{"compound": "(100)-oriented Mn3Si surface", "space_group": "Pmmn, no. 59", "system": "slab thickness = 8.2 Å", "method": "GGA-PBEsol", "remark": "doubtful", "magnetic moment [μB/atom]": 0.17}
{"compound": "BaO6Br2", "space_group": "C2/c, no. 15", "observed": "volume 17.99 Å³/atom (diffraction)", "method": "GGA-PBEsol", "atomic volume [A^3/atom]": 17.8}